GGA-PBE run on double perovskite Ba2LiOsO6, -0.75% (111) biaxial strain finished: unit cell dimension a = 8.170 angstrom, calculated density = 6.916 g cm⁻³, mean nearest-neighbour (NN) spacing = 2.132 angstrom, minimum first-shell distance around O = 1.913 angstrom, maximum first-shell O–neighbour separation r_max = 1.913 angstrom, perpendicular strain ε_⊥ along the (111) normal = 0.416 %; vs observed: unstrained Ba2LiOsO6 (double perovskite, Fm-3m): a = 8.105 Å
GGA-PBE run on tetragonal Ba4CaO5 (I4/mmm, No. 139), -1.6% (100) biaxial strain finished: cell parameter along the c axis = 27.07 angstrom, calculated density = 5.448 g cm⁻³, mean nearest-neighbour (NN) spacing = 2.552 angstrom, minimum first-shell distance around Ba = 2.539 angstrom, maximum first-shell Ba–neighbour separation r_max = 3.001 angstrom, perpendicular strain ε_⊥ along the (100) normal = 1.147 %
LDA run on Na2HCl (R-3m), +2% biaxial strain in the (0001) plane finished: atomic volume = 18 Å³ per atom
r²SCAN run on orthorhombic ZrGeSi (F222, No. 22) finished: atomic volume = 17 Å³ per atom
GGA-PBEsol run on tetragonal FeNiB2 (I-4m2, No. 119), (110) in-plane biaxial strain of -4.5%, no out-of-plane cell relaxation finished: DOS within ~0.2 eV of E_F = 0.558 states/eV per atom, spin polarisation near the Fermi level = -63.32 %, largest local spin magnetic moment μ_spin = 0.775 μ_B, E(ε) − E(0) = 82.87 meV atom⁻¹, mean biaxial stress (tension positive) = -42.77 GPa
PET-OMat-S (machine-learned potential) run on tetragonal ZrHf4N5 (I4/mmm, No. 139) finished: Hill shear modulus = 133.9 GPa, E_Hill = 341.2 GPa, C11 = 420.6 GPa, C12 = 213.3 GPa, C13 = 121.6 GPa, C33 = 512.7 GPa
GGA-PBEsol run on rutile SnO2 (P4_2/mnm, No. 136), +3% (001) biaxial strain finished: lowest q = 0 optical phonon frequency ν_opt (minus sign if imaginary) = 125.4 cm-1
GGA-PBE run on orthorhombic ScInAlN3 (Imm2, No. 44) finished: reciprocal of the direction-averaged inverse hole effective mass = 0.496 mₑ
GGA-PBE run on rhombohedral Na2CdSe2O6 (R-3m, No. 166) finished: atomic volume = 15 Å³ per atom
GGA-PBEsol run on A-type Lu2O3 (P-3m1), +1.5% biaxial strain in the (0001) plane finished: atomic volume = 13 Å³ per atom; vs observed: unstrained Lu2O3 (I213): volume = 13.94 Å³/atom (diffraction)
PET-OMat-S (machine-learned potential) run on InGaP2 (P3m1) finished: atomic volume = 24 Å³ per atom
GGA-PBE run on monoclinic Ru2Al9 (P2_1/c, No. 14), at a pressure of 1.5 GPa finished: unit cell dimension a = 6.304 angstrom, length of lattice vector b = 6.498 angstrom, cell parameter along the c axis = 8.778 angstrom, calculated density = 4.133 g cm⁻³, mean nearest-neighbour (NN) spacing = 2.514 angstrom, minimum first-shell distance around Ru = 2.465 angstrom